Calculated properties

Al₄As₄InP in R3m, No. 160, -0.75% uniaxial strain along [0001] by OFR2 => V/N 23.1 Å^3/atom
L12 FePt₃ in Pm3̄m, No. 221, -1.5% uniaxial strain along [110] by mBEEF (remark: not the ground state) => V/N 14.1 Å^3/atom [measured: unstrained FePt3 (Pm-3m): volume = 14.42 Å³/atom (diffraction)]
dilithium peroxide in P4₂/mnm, No. 136, at 10 GPa by r²SCAN => V/N 8.0 Å^3/atom [measured: LiO (P63/mmc) at ambient pressure: volume = 8.37 Å³/atom (diffraction)]
GaIn₃P₄ in R3̄m, No. 166 by HSE06 => V/N 19.6 Å^3/atom
Mn₃Pt in Pm3̄m, No. 221, +3% biaxial strain in the (110) plane by GGA-PBEsol (remark: doubtful) => V/N 12.4 Å^3/atom
CaCdNaP in F4̄3m, No. 216 by PET-OMAD-S (machine-learned potential) => V/N 22.5 Å^3/atom
CuHfSn in P6₃mc, No. 186 by GGA-PBEsol => V/N 17.9 Å^3/atom
orthorhombic nickel monosilicide in Pnma, No. 62, +3% biaxial strain in the (001) plane by HSE12s (remark: doubtful: it relaxed to a cell whose proportions differ from the given one's by over 8%) => V/N 12.1 Å^3/atom [measured: unstrained NiSi (Pnma): volume = 12.09 Å³/atom (diffraction)]
Mg2Si2P3As in C2 by r²SCAN+D4 => V/N 21.2 Å^3/atom
Hf₂Mn₃TiV₆ in Immm, No. 71 by r²SCAN => V/N 14.0 Å^3/atom
GeSi in P6̄m2, No. 187 by GGA-PBEsol => V/N 21.2 Å^3/atom
TaNbP4 in P1 by HISS => V/N 15.6 Å^3/atom
HHfN in F4̄3m, No. 216 by SevenNet-0 (machine-learned potential) => V/N 10.4 Å^3/atom
cadmium(II) selenide in Fm3̄m, No. 225, -1% biaxial strain in the (001) plane by optB86b-vdW => V/N 22.8 Å^3/atom [measured: unstrained CdSe (P63mc): volume = 28.05 Å³/atom (diffraction)]
STi₂ in P6₃/mmc, No. 194 by GFN1-xTB (tight binding) => V/N 16.7 Å^3/atom [measured: STi2 (Pnnm): volume = 14.72 Å³/atom (diffraction)]
B₄Cl₃FSe₄ in Amm2, No. 38 by r²SCAN+D4 => V/N 23.9 Å^3/atom
GeSSc in P4/nmm, No. 129 by GGA-PBEsol => V/N 17.6 Å^3/atom
NiCu3Al2 in Cmmm by EAM (force field) (remark: doubtful: it relaxed to a cell whose proportions differ from the given one's by over 8%) => V/N 13.6 Å^3/atom
CdN₂Si in I4̄2d, No. 122, at 15 GPa by GGA-PBEsol => V/N 11.0 Å^3/atom
Ag₈Pd in I4/mmm, No. 139 by r²SCAN+rVV10 => V/N 16.6 Å^3/atom
AlIn2Te2S2 in Cm by PET-OMAD-S (machine-learned potential) => V/N 24.7 Å^3/atom
ScIrGa2 in Cmcm, -1.5% uniaxial strain along [010] by HSE06 => V/N 16.8 Å^3/atom
AlAs₃In₃Sb in Pm, No. 6 by MACE-MPA-0 (machine-learned potential) => V/N 29.4 Å^3/atom
alpha-quartz silicon(IV) oxide by GGA-PBEsol => V/N 12.9 Å^3/atom [measured: volume = 12.58 Å³/atom (298 K, diffraction)]
TiCo2Pt in P4/mmm by r²SCAN+rVV10 (remark: doubtful) => V/N 12.8 Å^3/atom
AgBa₂Cd₃ in R3̄m, No. 166 by N12 => V/N 29.0 Å^3/atom
AgBiF4 in I41/amd, +1.6% biaxial strain in the (001) plane by GGA-PBEsol => V/N 15.3 Å^3/atom
wurtzite aluminium arsenide by LDA => V/N 22.4 Å^3/atom [measured: AlAs (F-43m): volume = 22.67 Å³/atom (diffraction)]
Ga2Se2S in Cm by rVV10 => V/N 23.3 Å^3/atom
Ni5Al3 in Cmmm, +3% biaxial strain in the (010) plane by HSE12s => V/N 11.5 Å^3/atom
CuI₆Sr₂ in C2/m, No. 12 by r²SCAN+rVV10 => V/N 35.6 Å^3/atom
Sr4Zr3PbO12 in Im-3m by BEEF-vdW => V/N 14.9 Å^3/atom